Simulation summary

DFT-PBE run on CuKN2Pb [P-4m2, no. 115] finished: volume = 20 Å³/atom
DFT-PBE run on La2NP [R-3m, no. 166], ε_biax = +1% in the (0001) plane finished: volume = 23 Å³/atom
DFT-r2SCAN run on ordered W0.375Mo0.625N [P-3m1, no. 164] finished: volume = 10 Å³/atom
DFT-PBEsol run on P2Pb2S7 [C2, no. 5], +0.5% axial strain in the [001] direction finished: volume = 24 Å³/atom
PET-OMat-S (machine-learned potential) run on O5TaV [P2/m, no. 10], P = 15 GPa finished: volume = 12 Å³/atom; vs measured: O5TaV (Pnma) at ambient pressure: volume 16.19 Å³/atom (diffraction)
SevenNet-l3i5 (machine-learned potential) run on CuInO2 [Pna21, no. 33] finished: volume = 18 Å³/atom; vs measured: CuInO2 (R-3m): volume 13.60 Å³/atom (diffraction)
PBE+D3(BJ) run on Mo2S6W [P3m1, no. 156], -2% axial strain in the [11-20] direction finished: volume = 17 Å³/atom
DFT-PBEsol run on ordered BeSe0.25Te0.75 [P-4m2, no. 115] finished: volume = 21 Å³/atom
PET-MAD-S 1.6+D3(BJ) (machine-learned potential) run on O8SiSn2Ti [P3m1, no. 156], P = 4 GPa finished: volume = 23 Å³/atom
PET-OMat-S (machine-learned potential) run on HfN6Ti2Zr3 [Cm, no. 8], ε_biax = +0.5% in the (001) plane finished: volume = 11 Å³/atom
MACE-MPA-0 (machine-learned potential) run on AlNbO4 [P-1, no. 2] finished: volume = 13 Å³/atom
DFT-PBE run on PdNiGeSi [Pmm2] finished: volume = 14 Å³/atom